trigonal SrBi2O6 (space group P-31m, #162), cobalt substitutional on bismuth (Co_{Bi}), 1 of 6 replaced
functional: DFT-r2SCAN
remark: doubtful
calculated widest gap in the density of states around EF: 0.850 eV
experiment: undoped SrBi2O6 (P-31m): optical gap 2.0 eV (diffuse reflectance)

rhombohedral LaZr4Se8 (space group R-3m, #166), tellurium substitutional on selenium (Te_{Se}) (3-fold site), 1 of 16 replaced
functional: DFT-HSE06
substitution energy: 0.79 eV

SrAl2Ge2O8 (space group P-3)
functional: HLE17
electron effective mass: 0.54 m_0

cubic MoAl12 (space group Im-3, #204)
functional: r²SCAN+SOC
DOS near EF (about ±0.4 eV): 0.315 states/eV per atom

monoclinic Pb3SnS4 (space group C2/m, #12), (010) slab, thickness t = 8.3 Å
functional: DFT-r2SCAN
E_surf: 0.22 J m-2

Zr5Ga3, (101) film, about 7 Å thick, with In for the outermost Ga
functional: N12
electron work function: 3.52 eV

orthorhombic LuSBr (space group Pmmn, #59), arsenic substitutional on sulfur (As_{S}), 1 of 8 replaced
functional: r²SCAN+D3(BJ)
calculated widest gap in the density of states around EF: 1.839 eV
calculated gap between the highest occupied and lowest unoccupied levels: 0.565 eV

Al2Ga4SeS5 (space group Cm)
functional: r²SCAN+D3(BJ)
volume per atom: 22.1 Å3/atom

lithium niobite (LiNbO2), nickel substitutional on lithium (Ni_{Li}), 1 of 8 replaced
functional: DFT-HSE06
remark: doubtful
calculated widest gap in the density of states around EF: 1.574 eV

Sr2Cu, thin film exposing the (110) face, thickness ≈ 8 Å, Mg substituted for the outermost Cu
functional: DFT-PBEsol
electron work function: 2.97 eV

hexagonal TiTaAlN (space group P-6m2, #187), (11-20) slab, thickness t = 4.5 Å
functional: DFT-r2SCAN
E_surf: 2.33 J m-2

Rb4SSe (space group R-3m), (11-20) surface, 11.0 Å film
functional: DFT-HSE06
calculated E_gap: 2.34 eV

hexagonal Y2MnGa3 (space group P63/mmc, #194), (10-10) slab, thickness t = 14.3 Å
functional: DFT-r2SCAN
DOS near EF (about ±0.2 eV): 0.485 states/eV per atom
DOS spin polarization near EF: 3.22 %
largest local spin magnetic moment μ_spin: 3.871 Bohr magnetons

tetragonal Mg3SnSe4 (space group I-42m, #121), (100) slab, thickness t = 6.1 Å
functional: DFT-r2SCAN
E_surf: 0.70 J m-2

trigonal IrNi3Se8 (space group P-3m1, #164), free-standing 2D crystal, 2 ML
functional: rVV10
DOS near EF (about ±0.2 eV): 0.428 states/eV per atom

Zr2TiPtS8 (space group P2/m)
functional: r²SCAN+D3(BJ)
volume per atom: 20.8 Å3/atom

monoclinic SnHfNb2S8 (space group P2/m, #10), neutral tin-on-niobium antisite defect (Sn_{Nb}) (site 1 of 2), 24-atom supercell
functional: r²SCAN+D3(BJ)
mean outward displacement of first-shell atoms from the defect site: 0.072 Å
largest atomic shift in the host crystal: 0.103 Å

orthorhombic MgZnCdSe2Te (space group Cmc21, #36)
functional: DFT (LDA)
orientationally averaged effective hole mass (harmonic average): 0.301 m_0
enthalpy of mixing ΔH_mix from the Cmc21 end members MgZn2Se2Te and MgCd2Se2Te: -4.705 meV per atom

orthorhombic V2W2CN3 (space group Fmm2, #42)
functional: OFR2
DOS near EF (about ±0.4 eV): 0.306 states/eV per atom

cubic Sr2MgSn (space group Fm-3m, #225), (110) slab, thickness t = 8.5 Å
functional: DFT-HSE06
remark: doubtful: it includes the strain energy of another functional's geometry
E_surf: 0.58 J m-2

monoclinic Hf3PTe3 (space group P21/m, #11), (010) slab, thickness t = 5.7 Å
functional: DFT-HSE06
DOS near EF (about ±0.2 eV): 0.260 states/eV per atom

CaP (space group P-62m), Sn substituting for P (site 1 of 2), 1 in 18
functional: r²SCAN+rVV10
calculated widest gap in the density of states around EF: 0.218 eV
calculated gap between the highest occupied and lowest unoccupied levels: 0.000 eV

cubic Mg4LaY (space group F-43m, #216), silver substitutional on magnesium (Ag_{Mg}), 1 of 32 replaced
functional: MS1
substitution energy: -0.56 eV

Mg2Pb (space group Fm-3m), Cu substituting for Mg, 1 in 16
functional: DFT-HSE06
DOS near EF (about ±0.4 eV): 0.125 states/eV per atom

monoclinic GaAl2Sb3 (space group Cc, #9), (010) slab, thickness t = 19.5 Å
functional: r²SCAN+D4
remark: doubtful: it includes the strain energy of another functional's geometry
E_surf: 0.70 J m-2

tetragonal Sr2AuCu3As4 (space group P-4m2, #115)
functional: DFT-PBEsol
DOS near EF (about ±0.4 eV): 0.333 states/eV per atom

monoclinic K2TeBr6 (space group P21/c, #14)
functional: DSH
calculated widest gap in the density of states around EF: 4.236 eV
calculated gap between the highest occupied and lowest unoccupied levels: 4.236 eV
experiment: optical gap 2.17 eV (optical)

tetragonal CePd2Si2 (space group I4/mmm, #139), (100) slab, thickness t = 6.2 Å
functional: PBEsol+SOC
DOS near EF (about ±0.2 eV): 2.012 states/eV per atom
largest local spin magnetic moment μ_spin: 0.756 Bohr magnetons
magnitude of the largest atomic orbital magnetic moment: 0.857 Bohr magnetons

triclinic LaRhAl11 (space group P-1, #2), neutral vacancy on the aluminum sublattice (V_{Al}) (next to 12 Al, 1 La and 1 Rh), 26-atom cell, chemical potentials of the pure elements
functional: DFT-r2SCAN
E_form: 0.88 eV

Al5P2As2Sb (space group R3m), (11-20) surface, 8.0 Å film
functional: DFT (LDA)
calculated direct band gap: 1.212 eV

orthorhombic TaVAl (space group Imma, #74), neutral tantalum-on-vanadium antisite defect (Ta_{V}), 36-atom supercell
functional: DFT-r2SCAN
DOS near EF (about ±0.4 eV): 0.739 states/eV per atom

rock-salt YS (space group Fm-3m), (001) surface, 16.4 Å film
functional: r²SCAN+SOC
DOS near EF (about ±0.2 eV): 0.394 states/eV per atom